Simulation summary

ordered Mg0.5Zn0.5O [No. 74]
functional: GGA-PBEsol
formation energy: -2.11 eV per atom

Bi1 In1 O6 Pb2 [No. 225]
functional: GGA-PBE
formation energy: -1.02 eV per atom

B4 W1 [No. 71]
functional: GGA-PBEsol
formation energy: -0.16 eV per atom

Mg2 O2 S1 Se1 [No. 160]
functional: AM05
formation energy: -1.15 eV per atom

Mg1 Mn1 Te2 [No. 164]
functional: GGA-PBEsol
remark: not the ground state
formation energy: -0.38 eV per atom

Mo1 Se9 W2 [No. 65]
functional: LAK
remark: doubtful: it includes the strain energy of another functional's geometry
formation energy: 0.26 eV per atom

Nb2 Ru9 Ta1 [No. 123]
functional: PET-MAD-S 1.6 (machine-learned potential)
formation energy: -0.16 eV per atom

As2 Bi1 Cl2 V1 [No. 187]
functional: rev-vdW-DF2
remark: doubtful: it includes the strain energy of another functional's geometry
formation energy: -0.22 eV per atom

TaNbSe5 [Cm]
functional: MACE-MPA-0 (machine-learned potential)
remark: doubtful: it relaxed to a cell whose proportions differ from the given one's by over 8%
formation energy: -0.45 eV per atom

In3Al3N5P [P3m1]
functional: DFT-LDA
remark: doubtful: it includes the strain energy of another functional's geometry
formation energy: -0.68 eV per atom

YTaO4 [P21]
functional: MS2
remark: doubtful: it includes the strain energy of another functional's geometry
formation energy: -3.36 eV per atom
experiment: YTaO4 (M' monoclinic, P2/c): formation enthalpy = -3.571 eV/atom (powder, 298 K, oxide melt solution calorimetry with literature oxide enthalpies)

C1 Hf1 Si1 Ta1 [No. 160]
functional: WC
remark: doubtful: it includes the strain energy of another functional's geometry
formation energy: -0.58 eV per atom

Bi2 S1 Se1 Te1 [No. 160]
functional: optB88-vdW
formation energy: -0.43 eV per atom

As2 Cd1 Ge1 [No. 39]
functional: WC
remark: doubtful: it includes the strain energy of another functional's geometry
formation energy: -0.02 eV per atom
experiment: As2 Cd1 Ge1 (I-42d): formation enthalpy = -64.8 kJ/mol

4H-SiC, starting from P63mc structure 1
functional: PET-OMAD-S (machine-learned potential)
formation energy: -0.27 eV per atom
experiment: formation enthalpy = -66.6 kJ/mol (4H)

Mo3 Ti1 [No. 225]
functional: GGA-PBE
formation energy: -0.12 eV per atom

Cu2CdSnO4 [P4mm]
functional: rVV10
formation energy: -0.79 eV per atom

Ba2 O6 Sn1 Zr1 [No. 123]
functional: GGA-PBE
formation energy: -2.75 eV per atom

Mn3 N1 Ni1 [No. 221]
functional: GGA-PBEsol
formation energy: -0.21 eV per atom

C1 Ge1 [No. 194]
functional: r²SCAN+D3(BJ)
remark: doubtful: it includes the strain energy of another functional's geometry
formation energy: 0.85 eV per atom

Cr6 Na4 O12 Tl1 [No. 2]
functional: PBE+U
formation energy: -2.13 eV per atom

Br1 In2 Ni3 P1 [No. 160]
functional: DFT-LDA
formation energy: -0.32 eV per atom

Ni3 P2 Pt3 [No. 115]
functional: PET-OMat-S (machine-learned potential)
formation energy: -0.08 eV per atom

Cd1 F2 H2 Hg1 [No. 65]
functional: PBE+D3(BJ)
formation energy: -0.67 eV per atom

Se1 Zn1 [No. 194]
functional: DFT-LDA
formation energy: -0.38 eV per atom
experiment: Se1 Zn1 (F-43m): formation enthalpy = -164 kJ/mol (experimental value from handbooks)

FeCo3 [P-3m1], P-3m1 order with 25% unlike pairs
functional: MACE-MPA-0 (machine-learned potential)
formation energy: 0.05 eV per atom

ordered Mg0.8Cd0.2O [No. 166]
functional: GGA-PBE
formation energy: -2.31 eV per atom

O3 Sc2 [No. 12]
functional: r2SCAN meta-GGA
formation energy: -3.79 eV per atom
experiment: O3 Sc2 (Ia-3): formation enthalpy = -1906.7 kJ/mol, or -3.9523 eV/atom (298 K)

Fe4GeSi3 [R3]
functional: optB86b-vdW
remark: doubtful: it includes the strain energy of another functional's geometry
formation energy: -0.39 eV per atom

Ga2NP [R3m]
functional: GGA-PBE
formation energy: -0.18 eV per atom

ordered Ge0.75Si0.25 [No. 186]
functional: RPBE
formation energy: 0.03 eV per atom

Pt1 Se2 [No. 205]
functional: PBE+D3(BJ)
formation energy: -0.22 eV per atom